formula  space group  case  experiment  functional  result
Mg2Cd4S3Se3  P3m1  -  -  r²SCAN  calculated smallest valence-to-conduction band gap at the same k-point 1.583 eV
TiSi2C3  I-4m2  -0.75% [001] uniaxial strain  -  HSE  calculated smallest valence-to-conduction band gap at the same k-point 1.695 eV
B5N2P2As  I-4m2  at 5 GPa  -  B3PW91  calculated smallest valence-to-conduction band gap at the same k-point 1.543 eV
RbBr3  P-1  in the unit cell of KBr3  -  evGW0@r2SCAN  calculated smallest valence-to-conduction band gap at the same k-point 4.447 eV
Ti3Pt3GeSi2  Imm2  -  -  sX-LDA  calculated smallest valence-to-conduction band gap at the same k-point 1.255 eV
Hf2SnSSe5  P3m1  +2.4% strain along the [11-20] axis, no transverse cell relaxation  -  HSE06+D3(BJ)  calculated smallest valence-to-conduction band gap at the same k-point 1.727 eV; E_strain 5.411 meV per atom; σ (uniaxial, tension positive) 2.953 GPa
Mg3CdO4  P3m1  -  -  HSEsol  calculated smallest valence-to-conduction band gap at the same k-point 2.507 eV
RhPSe  P213  -  -  LDA  calculated smallest valence-to-conduction band gap at the same k-point 1.397 eV
Ga2Al3N5  I4/mmm  -  Ga2Al3N5 (alloy, P63mc): band gap 5.0 eV (film, 10 K, band-edge photoluminescence peak)  LDA  calculated smallest valence-to-conduction band gap at the same k-point 2.722 eV
RbNaTeCl6  P312  -1.2% [1-100] uniaxial strain  -  HSE  calculated smallest valence-to-conduction band gap at the same k-point 3.983 eV
SnSi3  Cm  -  -  HISS  calculated smallest valence-to-conduction band gap at the same k-point 1.308 eV
Ca2H2O2ClBr  P3m1  -  -  r²SCAN  calculated smallest valence-to-conduction band gap at the same k-point 5.200 eV